Crystal	Symmetry	Case	measured	Functional	Remark	Result
Ti3Pd2PtIn3	P-62m	+3.6% uniaxial strain along [0001], other dimensions held	-	PBEsol	doubtful	strain energy per atom 7.601 meV per atom
tetragonal MoV2N	#129	-	-	OFR2	-	mean density of states in a window of roughly ±0.2 eV centred on EF 0.652 states/eV per atom
rhombohedral Sc2Ir3Sn2	#160	-	-	MACE-MPA-0 (machine-learned potential)	-	formation energy -0.74 eV/atom
monoclinic YSc2Hf3N6	#12	+1% biaxial strain in the (010) plane	-	PET-OMAD-S (machine-learned potential)	-	average volume per atom 11.9 Å^3/atom
rhombohedral Ge5Si2	#160	at 6 GPa	-	LAK	-	calculated Eg^dir 1.311 eV
monoclinic aluminium monotelluride	#12	-	-	HSE06@PBE	-	calculated Eg^dir 2.282 eV
monoclinic ZrSn2S4Se2	#8	+2.4% uniaxial strain along [010], other dimensions held	-	HSE06+D3	-	electron effective mass m* 0.71 m0
cubic Ag4ZnCdO8	#216	-	-	r2SCAN	doubtful: the cells may be in different spin or electronic states, so their differences needn't come from the stated change	R(589 nm) 50.30 %; 589 nm refractive index 3.066; imaginary part of the refractive index at 589 nm 2.854; 193 nm refractive index 1.064; imaginary part of the refractive index at 193 nm 0.486
orthorhombic LiNaTa2S6	#38	-	-	r2SCAN	-	average volume per atom 30.2 Å^3/atom
trigonal Ga4Al2As3Sb3	#156	-	-	MACE-MPA-0 (machine-learned potential)	-	average volume per atom 26.7 Å^3/atom
Mg3PN3	P63/mmc	-	-	PET-OMat-S (machine-learned potential)	-	formation energy -0.45 eV/atom
cooperite (platinum monosulfide)	-	+0.75% biaxial strain in the (001) plane	-	GFN1-xTB (tight binding)	doubtful: it relaxed to a cell whose proportions differ from the given one's by over 8%	frequency of the lowest Γ-point optical mode (negative values denote imaginary frequencies) 76.30 cm^-1
rhombohedral Hf2NbMo3	#166	+2% biaxial strain in the (0001) plane	-	r2SCAN	-	average volume per atom 18.8 Å^3/atom
MnCu2Zn	P4/mmm	-0.5% biaxial strain in the (001) plane	-	r2SCAN	-	calculated band gap Eg 0.00 eV
orthorhombic VAu2	#63	-4.5% uniaxial strain along [100], other dimensions held	-	r2SCAN	-	mean density of states in a window of roughly ±0.4 eV centred on EF 0.633 states/eV per atom; highest spin magnetic moment among all atomic sites 2.053 μB
monoclinic Au8Zn2Mg	#12	-	-	PET-MAD-S 1.6 (machine-learned potential)	-	shear modulus (VRH average) 20.47 GPa; Hill-averaged Young's modulus 57.73 GPa; isotropic Poisson ratio (VRH) 0.410; longitudinal sound velocity vl (polycrystalline) 2.958 km s⁻¹; transverse sound velocity vt of the polycrystalline aggregate 1.154 km s⁻¹; elastic-constant Debye temperature TD 151.5 K
trigonal TiMoN2	#164	-	-	MACE-MPA-0 (machine-learned potential)	-	frequency of the lowest Γ-point optical mode (negative values denote imaginary frequencies) 168.6 cm^-1
orthorhombic ZrVW	#74	-	-	r2SCAN	-	length of lattice vector a 5.281 Å; unit-cell edge length b 5.326 Å; length of lattice vector c 7.459 Å; theoretical density 10.32 g cm⁻³; mean nearest-neighbour distance 2.793 Å; distance from vanadium to the closest atom in its first coordination shell 2.644 Å
monoclinic copper germanium selenide	#9	+3.6% shear strain between [100] and [010]	unstrained Cu2GeSe3 (Cc): band gap 0.81 eV (300 K, optical absorption edge)	r2SCAN0	-	calculated band gap Eg 1.20 eV
hexagonal Na6CdS4	#186	on the lattice of Na6FeS4	-	r2SCAN	-	mean nearest-neighbour distance 2.601 Å; average of the 4 shortest interatomic distances from the Cd site 2.499 Å
trigonal HgSiS	#156	-	-	RPA@r2SCAN	doubtful: it includes the strain energy of another functional's geometry	formation energy -0.10 eV/atom
orthorhombic BeHgZn3Se5	#21	C2 order with 40% unlike pairs	-	HSE06	-	average volume per atom 22.9 Å^3/atom
tetragonal Cs5AuO2Te	#123	+1.5% uniaxial strain along [001]	-	PBEsol	-	median energy of optical transitions 5.418 eV; strain energy per atom 0.875 meV per atom; longitudinal stress in uniaxial tension (+) or compression (−) 0.512 GPa
orthorhombic NaSr2Pb2B3N6	#69	-	-	r2SCAN	-	calculated Eg^dir 1.329 eV